Simulation summary

Within PBEsol, a neutral Pt monovacancy in FePt₂Ni [P4/mmm, no. 123] (calculated in a cell of 32 atoms) is found to have a mean outward shift of the defect site's first shell of neighbours of -0.055 Å and a largest shift of a host atom of 0.107 Å. Within LDA, a (010) slab of SnGeSi₄ [Imm2, no. 44] (hydrogen-terminated film, 18.0 Å thick) is found to have an ionization energy of 4.1 eV. Al₂InGa₃As₄N₂ [Cm, no. 8] was studied in PBEsol, where its formation energy equals -0.4 eV per atom. Ag₂ReTcO₈ [I4̄, no. 82] was studied in MACE-MPA-0 (machine-learned potential), where its shear modulus (Hill average) equals 7.65 GPa, its Young's modulus (Hill average) equals 21.06 GPa, its highest zone-centre vibration of the computed cell equals 920.5 cm⁻¹, its energy of mixing from AgTcO4 and AgReO4 in the I41/a structure equals 2.025 meV/atom, its Poisson's ratio (Hill average) equals 0.377 and its longitudinal speed of sound in a polycrystal equals 2.607 km/s. A (110) slab of VCoSi [F4̄3m, no. 216] (film thickness 11.4 Å) was studied in r²SCAN, where its electron affinity equals 4.4 eV. A (112̄0) slab of AgIn [P3m1, no. 156] (film thickness 6.5 Å) was studied in optB88-vdW, where its density of states within about 0.2 eV of the Fermi level equals 0.376 states/eV per atom. Within PBEsol, the (11-20) surface of sudburyite (PdSb) [P63/mmc] (6.1 Å film) is found to have a mean distance to the nearest neighbour of 2.645 Å, a distance between the film's outermost nuclei of 4.044 Å and a shortest distance between two atoms of 2.605 Å. Within LAK, a (001) slab of rock-salt SrO [Fm3̄m, no. 225] (film thickness 13.0 Å) (remark: doubtful: it includes the strain energy of another functional's geometry) is found to have a surface energy of 0.6 J/m². PdNiGeSi [Pmn2₁, no. 31] was studied in PET-OMat-S (machine-learned potential), where its volume equals 14 Å³ per atom. A (101̄0) slab of hexagonal close-packed Ru (film thickness 14.0 Å) was studied in PBE, where its surface energy equals 3.0 J/m². Within GFN1-xTB (tight binding), an Al atom occupying a Ge lattice site (site 4 of 4) in Ge₄SiC [P3m1, no. 156] (1 in every 16 substituted) is found to have a density of states within about 0.4 eV of the Fermi level of 0.195 states/eV per atom. Within LDA, In substituting for Mo in TaMoS4 [P-6m2] (1 in 4) is found to have a density of states within about 0.4 eV of the Fermi level of 0.597 states/eV per atom. Within PET-OMat-S+D3(BJ) (machine-learned potential), HgTe [F4̄3m, no. 216] is found to have a shear modulus (Hill average) of 15.99 GPa, a Young's modulus (Hill average) of 42.47 GPa, an elastic constant C11 of 52.90 GPa, an elastic constant C12 of 35.25 GPa, an elastic constant C44 of 23.80 GPa and a Poisson's ratio (Hill average) of 0.328. Experiment gives it a shear modulus of 14.7 GPa, a Young's modulus of 39.4 GPa (290 K, Hill average from single-crystal stiffnesses), a C11 of 54.8 GPa (zincblende, 290 K), a C12 of 36.6 GPa (cubic), a C44 of 20.4 GPa (single crystal, 290 K) and a Poisson's ratio of 0.35 (290 K, Hill average from single-crystal stiffnesses). Within optB88-vdW, the (11-20) surface of Al3PAs2 [P3m1] (6.0 Å film) is found to have an ionization energy of 5.6 eV. Within LDA, LaMn₂Ge₂ [I4/mmm, no. 139] is found to have a magnetic moment of 0.7 μB per atom. Experimentally, LaMn2Ge2 (I4/mmm) has a saturation moment per atom of 0.6 μB (ThCr2Si2 type, powder, 4.2 K, at 20 kOe, Faraday method). Within PBE, Sn₂CGe [P4̄m2, no. 115] is found to have a lattice constant a of 3.964 Å and a lattice constant c of 5.749 Å. Within WC, a (112̄0) slab of Ga₅PAs₄ [R3m, no. 160] (film thickness 6.0 Å) (remark: doubtful: it includes the strain energy of another functional's geometry) is found to have a surface energy of 0.8 J/m². A (11-20) film of GaAl2Sb3 (about 9 Å thick ({110} on the underlying cubic axes), with Bi for the outermost Sb) was studied in PBEsol, where its computed smallest direct gap equals 0.955 eV. Within r2SCAN+D3(BJ), a (110) slab of HfCd [P4/nmm, no. 129] (film thickness 6.4 Å) is found to have a surface energy of 1.8 J/m². A (010) slab of SnGeO₄ [P2₁/c, no. 14] (film thickness 4.6 Å) was studied in revPBE, where its ionization energy equals 7.8 eV. Within HSE06, Hf₂Ti₄SiGeO₁₆ [I222, no. 23] is found to have a computed band gap of 3.9 eV. Neutral antisite Ta on the Zr sublattice in ZrTaC₂ [P4/mmm, no. 123] (calculated in a cell of 32 atoms) was studied in PBE, where its density of states within about 0.4 eV of the Fermi level equals 0.273 states/eV per atom. Within AM05, a (110) slab of rock-salt ZrN [Fm3̄m, no. 225] (film thickness 8.0 Å) (remark: doubtful: it includes the strain energy of another functional's geometry) is found to have a surface energy of 3.0 J/m². A (112̄0) slab of RhCo [P6̄m2, no. 187] (film thickness 3.9 Å) was studied in PBE, where its magnetic moment equals 1.4 μB per atom.